DFT results

compound	symmetry	case	functional	remark	result	experiment
Ge3 S1 Se1 Te1	Cm, #8	neutral S on the Se site, vs. pure elements, 24 atoms/cell	DFT-LDA	-	formation energy E$_f$ -0.2 eV	-
Hg2Zn3Te5	Cm	neutral Te interstitial, 30-atom cell, from the pure elements	PET-OMAD-S (machine-learned potential)	-	formation energy E$_f$ 1.7 eV	-
Fe1 Ni3 (100)	P4/nmm, #129	film 6.1 angstroms in thickness	PET-OMat-S (machine-learned potential)	-	specific surface energy 2.4 J m⁻²	-
Al4 Nb1 Ni2 Ru3 (010)	Amm2, #38	film 6.3 angstroms in thickness	r2SCAN+rVV10	-	density of electronic states g(E) within roughly 0.2 eV on either side of the Fermi level 0.625 states/eV per atom	-
fcc cobalt metal	-	-	DFT (PBEsol)	-	average volume per atom 10 Å³ per atom	volume 11.13 Å³/atom (diffraction)
ZrRh2	-	(100) film, about 11 Å thick, with Pt for the outermost Rh	DFT (PBEsol)	-	E$_{vac}$ − E$_F$ 4.2 eV	-
Sr2MnCu3As4	P-4m2	Au substituting for Cu (5-fold site), 6.67% Au	DFT (PBEsol)	not the ground state	spin polarization near the Fermi level -15.59 %; total spin magnetic moment of the cell 21.6 Bohr magnetons; largest local magnetic moment (spin contribution) 3.723 Bohr magnetons	-
C1 Si13	Imm2, #44	neutral Si vacancy defect (site 3 of 7), C-rich limit, 28-atom supercell	r2SCAN meta-GGA	-	formation energy E$_f$ 4.0 eV	-